DFT results

At the r²SCAN with spin–orbit coupling level, electrons in monoclinic BaGaSbO5 (C2/c, no. 15) shows a Seebeck coefficient at 600 K (doping 1e+18 per cm³) of -446 μV/K, a Seebeck coefficient at 600 K (doping 1e+19 per cm³) of -252 μV/K and a Seebeck coefficient at 600 K (doping 1e+20 per cm³) of -93 μV/K.

According to r2SCAN meta-GGA, delafossite silver aluminium oxide (R-3m, no. 166) (remark: without LO-TO splitting) has a highest zone-center phonon frequency of 712 cm-1. In the lab, it shows a highest zone-centre phonon of 711 cm⁻¹ (3-layer polytype, powder, Raman).

At the r2SCAN meta-GGA level, monoclinic Li3OsH7 (Cm, no. 8) (remark: has imaginary modes; without LO-TO splitting) shows a highest zone-center phonon frequency of 2182 cm-1.

According to r²SCAN+rVV10 and r²SCAN, monoclinic C10H10LiNO3 (C2, no. 5) has an elastic constant (C44) of 3.0 GPa, an elastic constant (C55) of 5.6 GPa, an elastic constant (C66) of 11.9 GPa, an elastic constant (C15) of 5.7 GPa, an elastic constant (C25) of -0.8 GPa and an elastic constant (C35) of 2.7 GPa.

At the r2SCAN meta-GGA level, cubic ZnIr2S4 (Fd-3m, no. 227) shows a band gap's slope at 300 K of -0.35 meV/K, a band gap's zero point shift of -61 meV, a band gap's shift at 300 K of -130 meV, a band gap's change from 0 to 300 K of -69 meV and a mean electronic permittivity of 10.50.

At the r²SCAN+rVV10 level, monoclinic Sn2TeSe3 (Pm, no. 6) (T = 600 K) shows a median free path (heat carriers) of 13 nm, a median speed (heat carriers) of 2.1 km/s and a median lifetime (heat carriers) of 5.4 ps.

At the r2SCAN meta-GGA level, the Cu 2p core level of kesterite Cu2ZnGeS4 (I-4) (reference: copper, in space group 225) shows a binding energy from the valence band top of 932.34 eV, a binding energy shift of -0.36 eV, an initial state part of the shift of -1.30 eV and a screening part of the shift of 0.94 eV.

According to r2SCAN meta-GGA, tetragonal CaMg6ZnO8 (P4/mmm, no. 123) has an isochoric specific heat at 298 K of 0.817 J/(g K).

According to HSE06 hybrid DFT, monoclinic potassium trivanadate (KV3O8) (P2_1/m, no. 11) has an electronic permittivity of 3.90, a refractive index of 1.98, a birefringence of 0.395, a reflectance below the gap of 0.107 and an electronic polarisability of 18.8 Å³ per formula unit.

At the r2SCAN meta-GGA level, M'-fergusonite europium tantalate shows a rms displacement along one axis at 0 K (Eu) of 0.030 Å, a rms displacement along one axis at 0 K (Ta) of 0.027 Å and a rms displacement along one axis at 0 K (O) of 0.055 Å.

At the r²SCAN+U level, monoclinic vanadium fluorophosphate (V(PO4)F) (C2/c, no. 15) (remark: without LO-TO splitting) shows a highest zone-center phonon frequency of 1153 cm-1.

At the PBEsol with spin–orbit coupling level, tetragonal Ca2Pt3CuSi4 (P-4m2, no. 115) shows a plasma energy of 4.5 eV, a root mean square Fermi speed of 0.59 ×10⁶ m/s, a coupling weighted logarithmic mean phonon energy of 12 meV, a coupling weighted root mean square phonon energy of 20 meV, a lambda times mean square phonon energy of 200 meV² and a phonon energy below which half of lambda lies of 10 meV.

At the r2SCAN meta-GGA level, scheelite hafnium germanate shows a static dielectric constant of 16.

According to HSE06 with spin–orbit coupling, orthorhombic K2AuBi (Cmcm, no. 63) has a undoped Seebeck coefficient (900 K) of -325 μV/K.

According to r²SCAN+U, monoclinic Sr3NiScO6 (C2/c, no. 15) has a mean linear thermal expansion (100 K) of 5.8 ppm/K, a mean linear thermal expansion (200 K) of 10.0 ppm/K, a mean linear thermal expansion (300 K) of 11.7 ppm/K, a mean linear thermal expansion (400 K) of 12.5 ppm/K, a mean linear thermal expansion (500 K) of 12.9 ppm/K and a mean linear thermal expansion (700 K) of 13.3 ppm/K.

According to r²SCAN+U, TiTaO4 (I41md) (at 600 K) has a cubic forces at classical thermal displacements percent of harmonic of 21, a four phonon percent of heat carrying phonons scattering of 13 and a tunnelling percent of conductivity of 16.